Simulation summary

According to PET-MAD-S 1.6 (machine-learned potential), SnPb3Si in R3m has a G_VRH of 15.25 GPa, a Young's modulus (Voigt–Reuss–Hill average) of 40.53 GPa, a C11 of 61.71 GPa, a C12 of 29.22 GPa, a C13 of 26.52 GPa and a C33 of 67.33 GPa.
At the MACE-MPA-0 (machine-learned potential) level, ScZnInO4 in R3m shows a G_VRH of 50.08 GPa, a Young's modulus (Voigt–Reuss–Hill average) of 133.7 GPa, a C11 of 218.7 GPa, a C12 of 130.9 GPa, a C13 of 79.53 GPa and a C33 of 204.6 GPa.
According to PET-OMat-S (machine-learned potential), TiBiAl2O6 in R3 has a G_VRH of 78.47 GPa, a Young's modulus (Voigt–Reuss–Hill average) of 202.8 GPa, a C11 of 313.4 GPa, a C12 of 146.3 GPa, a C13 of 81.90 GPa and a C33 of 243.3 GPa.
At the r2SCAN level, ScNiBi in F-43m (on the lattice of YNiBi) shows a G_VRH of 43.28 GPa, a Young's modulus (Voigt–Reuss–Hill average) of 103.5 GPa, a C11 of 117.9 GPa, a C12 of 26.04 GPa and a C44 of 41.59 GPa.
At the PET-OMAD-S (machine-learned potential) level, ZrSiC2 in P63mc shows a G_VRH of 52.68 GPa, a Young's modulus (Voigt–Reuss–Hill average) of 142.5 GPa, a C11 of 271.0 GPa, a C12 of 89.48 GPa, a C13 of 108.5 GPa and a C33 of 295.0 GPa.
According to PET-OMat-S (machine-learned potential), Pd2MgNiO4 in C2/m has a G_VRH of 65.43 GPa and a Young's modulus (Voigt–Reuss–Hill average) of 167.3 GPa.
As measured, WTe2 (Pmn21) has a Young's modulus of 149.1 GPa (monolayer). According to rev-vdW-DF2, 2H-WTe2 in P63/mmc has a G_VRH of 30.51 GPa, a Young's modulus (Voigt–Reuss–Hill average) of 71.95 GPa, a C11 of 130.6 GPa, a C12 of 25.44 GPa and a C13 of 9.56 GPa.
At the GFN1-xTB (tight binding) level, SnSi11 in C2 shows a G_VRH of 43.37 GPa, a Young's modulus (Voigt–Reuss–Hill average) of 111.1 GPa, a Poisson's ratio (Hill) of 0.281, an empirical Vickers hardness estimate of 6.549 GPa and a polycrystalline P-wave velocity of 7.375 km s⁻¹.
At the LDA level, CdZnSe2 in I-42d shows a G_VRH of 21.19 GPa, a Young's modulus (Voigt–Reuss–Hill average) of 57.12 GPa, a C11 of 81.39 GPa, a C12 of 54.72 GPa and a C13 of 53.44 GPa.
When GaAs (F-43m) is measured, the shear modulus is 46.6 GPa, the Young's modulus is 119 GPa (single crystal) and the Poisson's ratio is 0.24. At the GFN1-xTB (tight binding) level, rock-salt GaAs shows a G_VRH of 20.76 GPa, a Young's modulus (Voigt–Reuss–Hill average) of 56.53 GPa, a C11 of 113.6 GPa, a C12 of 45.31 GPa, a C44 of 14.70 GPa and a Poisson's ratio (Hill) of 0.362.
At the MACE-MPA-0 (machine-learned potential) level, ScPdSn in F-43m shows a G_VRH of 27.70 GPa, a Young's modulus (Voigt–Reuss–Hill average) of 74.22 GPa, a C11 of 105.5 GPa, a C12 of 63.14 GPa, a C44 of 33.17 GPa and a Poisson's ratio (Hill) of 0.340.
At the PET-OMat-S (machine-learned potential) level, RbHg4As3 in P4/mmm (remark: doubtful: it relaxed to a cell whose proportions differ from the given one's by over 8%) shows a G_VRH of 6.03 GPa, a Young's modulus (Voigt–Reuss–Hill average) of 16.97 GPa, a C11 of 39.86 GPa, a C12 of 26.39 GPa, a C13 of 25.48 GPa and a C33 of 40.25 GPa.
According to optB88-vdW, LiAgCl2 in R3m has a G_VRH of 3.99 GPa, a Young's modulus (Voigt–Reuss–Hill average) of 11.37 GPa, a C11 of 27.63 GPa, a C12 of 19.24 GPa and a C13 of 24.28 GPa.
At the PET-OMat-S (machine-learned potential) level, In6AlSb7 in Cm shows a G_VRH of 18.86 GPa and a Young's modulus (Voigt–Reuss–Hill average) of 49.09 GPa.
According to PET-OMat-S (machine-learned potential), PtPdGa2 in P4/mmm has a G_VRH of 22.00 GPa, a Young's modulus (Voigt–Reuss–Hill average) of 62.74 GPa, a C11 of 153.0 GPa, a C12 of 135.9 GPa, a C13 of 133.3 GPa and a C33 of 159.4 GPa.
According to SevenNet-0 (machine-learned potential), MgSn4S3Se2 in Cm has a G_VRH of 18.46 GPa, a Young's modulus (Voigt–Reuss–Hill average) of 48.66 GPa, a Poisson's ratio (Hill) of 0.318, a polycrystalline P-wave velocity of 3.723 km s⁻¹, a transverse acoustic velocity vT in polycrystalline form of 1.923 km s⁻¹ and a Debye temperature from elastic constants of 219.0 K.